orthorhombic zirconium monogermanide (Cmcm), under biaxial strain of -3% in the (001) plane | HSE12 | calculated energy band gap 0.0 eV; vs measured: unstrained ZrGe (Pnma): band gap = 0 eV (metallic, no gap)
AgAl4 (R-3m), +1% uniaxial strain along [11-20] | HSE06 | calculated energy band gap 0.0 eV
monoclinic strontium carbonate (C2/m) | HISS+SOC | calculated energy band gap 7.1 eV
γ′-gallium selenide (R$\bar{3}$m), under biaxial strain of -1.5% in the (0001) plane | HSE06+D3 | calculated energy band gap 2.2 eV; vs measured: unstrained GaSe (ε): band gap = 2.0 eV (298 K, direct)
KLi2SbSe3S (Cm) | HSE06 | calculated energy band gap 2.3 eV
rhombohedral Cd$_3$GeI$_8$ (R$\bar{3}$m), under biaxial strain of -0.5% in the (0001) plane | HSE06 | calculated energy band gap 2.4 eV
trigonal HfPt$_2$S$_4$Se$_2$ (P$\bar{3}$m1), keeping the HfSn$_2$S$_4$Se$_2$ lattice | HSE06 | calculated energy band gap 1.6 eV
orthorhombic dinickel silicide (Pmmn) | HSE06 | calculated energy band gap 0.0 eV; vs measured: Ni2Si (Pnma): band gap = 0 eV (metallic, no gap)
rhombohedral Zr$_2$Pt$_2$PbSi (R3m) | LDA | calculated energy band gap 0.9 eV
SnGe3Se2Te2 (Cm) | HSE06 | calculated energy band gap 0.6 eV
rhombohedral KCoTe$_2$ (R3m) | WC (remark: doubtful: the gap is so narrow that the bands may be crossed or inverted) | calculated energy band gap 0.1 eV
rhombohedral GeBi$_2$STe$_3$ (R3m) | HISS+SOC (remark: doubtful: the gap is so narrow that the bands may be crossed or inverted) | calculated energy band gap 0.0 eV
rhombohedral Ta$_2$V$_3$Ge (R$\bar{3}$m) | HSE06 | calculated energy band gap 0.0 eV
tetragonal PtAgCu$_2$ (P4mm), keeping the NiAgCu$_2$ lattice | PBEsol | calculated energy band gap 0.0 eV
Ba2Cu3 (R-3m) | LDA | calculated energy band gap 0.0 eV
cubic Ba$_2$InPO$_6$ (Fm$\bar{3}$m), under biaxial strain of +2.25% in the (001) plane | DD-r2SCANH | calculated energy band gap 2.9 eV
rhombohedral In$_4$P$_3$As (R$\bar{3}$m) | HSE12s | calculated energy band gap 0.0 eV
orthorhombic TaNbP$_2$ (Pmm2), under biaxial strain of +0.75% in the (010) plane | HSE12s | calculated energy band gap 0.0 eV
rhombohedral cesium hexafluoroiodate(V) (R$\bar{3}$), under biaxial strain of +2% in the (10$\bar{1}$0) plane | GW (G0W0 from HSE06) | calculated energy band gap 7.4 eV
InAlP2 (P-4m2) | mBJ | calculated energy band gap 2.4 eV; vs measured: Al0.5In0.5P (alloy, F-43m): smallest direct gap = 2.69 eV (film, 5 K)
monoclinic Na$_2$MnSnSTe$_3$ (Cm) | vdW-DF | calculated energy band gap 0.0 eV
monoclinic CaGe$_4$O$_9$ (C2) | r2SCAN+rVV10 | calculated energy band gap 4.0 eV
orthorhombic SnGeO$_4$ (Cmmm), under biaxial strain of -1.5% in the (001) plane | evGW@r2SCAN | calculated energy band gap 4.0 eV
monoclinic Mg$_2$SnGe$_2$O$_8$ (C2/m) | DD-RSH-CAM | calculated energy band gap 6.6 eV